According to GGA-PBEsol, Sr₂FeCuO₆ [Fm-3m, No. 225] (under uniaxial strain of +1.2% in the [111] direction) has a net spin moment of 0.35 μB per atom.
At the PBE+D2 level, YAl₂Ge₂ [P-3m1, No. 164] shows an average DOS within approximately ±0.2 eV of the Fermi level of 0.308 states/eV per atom.
According to DFT-LDA, A15 Mo3Ga [Pm-3n] (+1% biaxial strain in the (001) plane) has an average DOS within approximately ±0.2 eV of the Fermi level of 0.480 states/eV per atom.
At the MACE-MPA-0 (machine-learned potential) level, Mg₃Zn₄O₇ [Cm, No. 8] (Cm site ordering, fraction of unlike pairs = 43%) shows a heat of formation of -2.08 eV/atom.
At the PBE+D3(BJ) level, Sn₂ZrS₆ [P-3m1, No. 164] shows a heat of formation of -0.91 eV/atom.
According to GGA-PBE, CdZnAl₄O₈ [F-43m, No. 216] has a me* of 0.31 m0.
According to GGA-PBEsol, CuAu-ordered Ga₂PAs has a length of lattice vector a of 3.923 angstrom, a c of 5.545 angstrom, a crystal density of 4.775 g/cm^3, an average nearest-neighbor distance of 2.388 angstrom, a shortest Ga nearest-neighbour distance of 2.373 angstrom and a longest Ga–X distance (X = first-shell neighbor) of 2.431 angstrom.
According to MEAM (force field), MnCoNi₆ [R-3m, No. 166] (under 4 GPa pressure) has a mean atomic volume of 11.0 Å3/atom.
According to DFT-LDA, alpha-diplatinum silicide (under uniaxial strain of +0.5% in the [001] direction) has a mean atomic volume of 15.1 Å3/atom. In the lab, unstrained Pt2Si (I4/mmm) shows a volume of 15.49 Å³/atom (diffraction).
According to PET-OMat-S (machine-learned potential), Sr₂PbSn₃O₉ [P4/mmm, No. 123] (under 4 GPa pressure) has a mean atomic volume of 13.6 Å3/atom.
According to r²SCAN, SrCaRu2O6 [Imm2] (+1.5% uniaxial strain along [100], other dimensions held) has an average nearest-neighbor distance of 2.072 angstrom, a shortest Ru nearest-neighbour distance of 1.975 angstrom and a longest Ru–X distance (X = first-shell neighbor) of 2.008 angstrom.
According to MACE-MPA-0 (machine-learned potential), Hf₃NiSi₄ [Pm, No. 6] has a G_Hill of 57.61 GPa and an E_VRH of 152.6 GPa.
At the GGA-PBE level, HfTiSi2 [Pmn21] (-2.25% biaxial strain in the (001) plane, other dimensions held) shows an average DOS within approximately ±0.2 eV of the Fermi level of 0.279 states/eV per atom, a strain energy per atom of 19.69 meV atom⁻¹ and an avg. in-plane stress (+ = tension) of -9.001 GPa.
At the revTPSS level, titanium nitride (ε_biax = +1.5% in the (001) plane) shows a mean atomic volume of 9.8 Å3/atom. In the lab, unstrained TiN (Fm-3m) shows a volume of 9.49 Å³/atom (diffraction).
At the GGA-PBE level, MgSb2O6 [P42/mnm] shows a theoretical direct band gap of 1.350 eV. In the lab, it shows an optical gap of 4.05 eV (the middle of three measurements from 3.86 to 4.3 eV, at an unstated temperature).
According to GGA-PBEsol, GeSn₃ [C2/m, No. 12] (under 2 GPa pressure) has an average DOS within approximately ±0.2 eV of the Fermi level of 0.069 states/eV per atom.
According to GGA-PBEsol, TiTa4VC4 [C2/m] (-1% biaxial strain in the (001) plane) has a longest Ti–X distance (X = first-shell neighbor) of 2.162 angstrom and a (001) out-of-plane strain of 0.619 %.
According to GGA-PBE, PdNiSn₂ [Pmn2₁, No. 31] has an average DOS within approximately ±0.2 eV of the Fermi level of 0.273 states/eV per atom.
At the GGA-PBEsol level, HfMoNb₂N₄ [Pmm2, No. 25] shows a crystal density of 10.22 g/cm^3, an average nearest-neighbor distance of 2.184 angstrom, a length of lattice vector a of 2.971 angstrom, a lattice parameter b of 5.507 angstrom, a c of 5.126 angstrom and a mean Mo-site bond distance (CN = 6) of 2.185 angstrom.
According to PBE+D3(BJ), SnSiO4 [P2] (+3% uniaxial strain along [100]) has a directional harmonic mean hole mass ⟨1/mh*⟩⁻¹ of 4.639 m0.
At the GGA-PBEsol level, Ni6BSi2 [P-62m] (+1.6% uniaxial strain along [0001], other dimensions held) shows an average DOS within approximately ±0.2 eV of the Fermi level of 0.439 states/eV per atom, a strain energy per atom of 1.871 meV atom⁻¹ and a σ (uniaxial, tension positive) of 3.745 GPa.
According to rSCAN, Cu2In2SSe3 [C2] has a theoretical Eg of 0.24 eV. When CuInSe1.5S0.5 (alloy, I-42d) is measured, the band gap is 1.1 eV (film, 295 K, optical transmission).
According to GGA-PBEsol, In2Sb2Se3Te3 [Imm2] (-3% uniaxial strain along [001]) has a mean atomic volume of 27.2 Å3/atom.
At the PET-OMat-S (machine-learned potential) level, LiLaV₂O₇ [I-4m2, No. 119] (remark: without LO-TO splitting) shows a highest phonon wavenumber at q = 0 (without LO–TO splitting) of 946 1/cm.
According to MACE-MPA-0 (machine-learned potential), HfZr₂S₆ [P-3m1, No. 164] has a second-order elastic constant C44 of 28.62 GPa.
At the LAK level, Cr₄S₃Se₃ [R3, No. 146] (under uniaxial strain of -0.8% in the [0001] direction) shows a net spin moment of 0.00 μB per atom.
According to GGA-PBEsol, MoGeNi [I4mm, No. 107] has a crystal density of 9.541 g/cm^3, an average nearest-neighbor distance of 2.492 angstrom, a length of lattice vector a of 2.875 angstrom and a c of 9.570 angstrom.
According to r²SCAN, YBaPI₂ [P-6m2, No. 187] (under 6 GPa pressure) has a me* of 1.38 m0.
At the MACE-MPA-0 (machine-learned potential) level, Mn₂CoNiSb₂ [R3m, No. 160] shows a lowest ω_opt(Γ) (< 0 if imaginary) of 90.03 1/cm.
According to GGA-PBEsol, PbS₂O₅ [P2₁/c, No. 14] (+3% (001) biaxial strain, out-of-plane dimension fixed) (remark: doubtful) has a me* of 1.48 m0.
According to GGA-PBE, TaVN₂ [Amm2, No. 38] (+1.6% (001) biaxial strain, out-of-plane dimension fixed) has a strain energy per atom of 12.41 meV atom⁻¹ and an avg. in-plane stress (+ = tension) of 12.39 GPa.
According to HSE, Pr₂CdTiO₆ [Fm-3m, No. 225] has a theoretical Eg of 0.00 eV.